Within PBE, the (110) surface plane of FeRu (space group Pm-3m, #221) (t_film = 4.2 Å) is found to have a work function of 4.75 eV.
Within HSE06@PBE, a nanosheet of rhombohedral tungsten disulfide (N = 2 layers) (remark: doubtful) is found to have an ionization potential of 5.56 eV. Experiment gives WS2 (R3m) an ionisation energy of 5.74 eV (film, 1 layer).
Within LDA, a (11-20) surface slab of AgCo (t_film ≈ 8 Å, surface ∥ parent {110}_cubic) is found to have a magnetization M of 0.87 μB per atom.
Within PBE, Ga2AlN3 (space group I-4m2) is found to have a unit cell dimension a of 3.185 angstrom and a c-axis length of 13.47 angstrom.
A Zn atom occupying a Sn lattice site (Zn_Sn) in Cu3Sn (space group P63/mmc, #194) (1 in every 6 substituted) was studied in PBEsol, where its substitution energy E_sub equals 0.02 eV.
The (100) surface plane of tetragonal hafnium oxide (t_film = 8.8 Å) was studied in HSE06@PBE, where its ionization potential equals 6.25 eV.
Within PBE+U, CdO6Sn2Zn (space group R3, #146) (remark: doubtful: it includes the strain energy of another functional's geometry) is found to have an alloy formation enthalpy from the R-3 parent compounds CdSnO3 and ZnSnO3 of 8.912 meV atom⁻¹.
The (010) surface plane of GeO4Si (space group P21/c, #14) (t_film = 6.6 Å) was studied in PBE, where its surface energy γ equals 0.82 J m-2.
LaNiSi (space group I41md, #109) was studied in r2SCAN, where its cell volume per atom equals 20.4 A^3/atom.
An O atom occupying a N lattice site (O_N) (next to 3 In and 1 Sc) in InN2Sc (space group P3m1, #156) (1 in every 18 substituted) was studied in rev-vdW-DF2, where its calculated largest eigenvalue gap in the neighborhood of the Fermi level equals 1.219 eV and its calculated gap between the highest occupied and lowest unoccupied levels equals 0.000 eV.
A nanosheet of molybdenum dibromide dioxide was studied in HSEsol, where its electron affinity χ equals 5.48 eV.
A nanosheet of Bi2GeTe4 (space group R3m, #160) (1-layer) was studied in LDA (remark: doubtful), where its electron affinity χ equals 4.42 eV.
Within r2SCAN, B6NP5 (space group P31m, #157) (remark: doubtful: it includes the strain energy of another functional's geometry) is found to have an enthalpy of formation of -0.42 eV atom⁻¹.
A neutral Te vacancy (site 2 of 3) in a sheet of Sb4SeTe5 (20-atom cell) was studied in HSE06@PBE (remark: doubtful), where its calculated largest eigenvalue gap in the neighborhood of the Fermi level equals 0.434 eV.
Within PBE+D3(BJ), NbMoS4 (space group P-6m2) (under +3% of biaxial strain in the (0001) plane) (remark: doubtful) is found to have a D(E) averaged from about 0.4 eV below to about 0.4 eV above EF of 0.382 states/eV per atom.
Within LDA, an As atom occupying a S lattice site (As_S) in N2SZr2 (space group C2/m, #12) (+2.4% biaxial strain in the (11-20) plane, 1/7 doping) (remark: doubtful: it includes the strain energy of another functional's geometry) is found to have a substitution energy E_sub of 2.88 eV.
Within PBE, an Ag atom occupying an Ir lattice site (Ag_Ir) in Al4CuIr (space group R-3m, #166) (1 in every 4 substituted) is found to have a D(E) averaged from about 0.4 eV below to about 0.4 eV above EF of 0.378 states/eV per atom.
N substituting for O (4-fold site) in HgZnO2 (space group R3m) (7.14% N) was studied in PBE (remark: doubtful: the moment doesn't fit the electron count, so bands are partly filled on this k-mesh), where its total spin magnetic moment of the cell equals 0.868 Bohr magnetons and its max. atomic spin moment ms equals 0.140 Bohr magnetons.
Within r2SCAN+D3(BJ), the (010) surface of Al3NPSb (space group Cm) (7.3 Å film) is found to have an electron affinity χ of 3.77 eV.
A neutral Cu vacancy (V_Cu) in Al2Cu (space group P-3m1, #164) (supercell of 27 atoms) was studied in LDA, where its D(E) averaged from about 0.4 eV below to about 0.4 eV above EF equals 0.275 states/eV per atom.
Within r2SCAN+D3(BJ)-ATM, a neutral Zn vacancy (V_Zn) in Mg2O3Zn (space group P-3m1, #164) (24-atom supercell, referenced to the pure elements) is found to have an E_form of 6.13 eV.
Within SCAN, O14S2Si4SnZr3 (space group Pm, #6) (remark: doubtful: it includes the strain energy of another functional's geometry) is found to have an alloy formation enthalpy from the Cm parent compounds Zr2Si2SO7 and Sn2Si2SO7 of -10.58 meV atom⁻¹.
Within PBE, the (100) surface plane of Al4CuPt (space group I422, #97) (t_film = 12.2 Å) (remark: doubtful: it includes the strain energy of another functional's geometry) is found to have a surface energy γ of 1.36 J m-2.
The (11-20) surface plane of CsF2Rb (space group R-3m, #166) (t_film = 6.3 Å) was studied in PBE, where its ⟨dNN⟩ equals 2.861 angstrom, its vertical distance between the film's topmost and bottommost nuclei equals 4.233 angstrom and its closest atom–atom distance equals 2.820 angstrom.